Simulation summary

Task: estimate the revPBE+D3 result for NbAu2 [P6/mmm].
Answer: cell length a 4.606 Å and unit-cell edge length c 2.715 Å
As measured, it has a = 4.61, c = 2.72 Å (diffraction).

Task: estimate the BLYP result for BaSi2O5 [Pnma].
Answer: static dielectric constant 9.0
When BaSi2O5 (Pnma) is measured, the static permittivity is 6.7 (polycrystal, 92% dense, Hakki-Coleman resonator).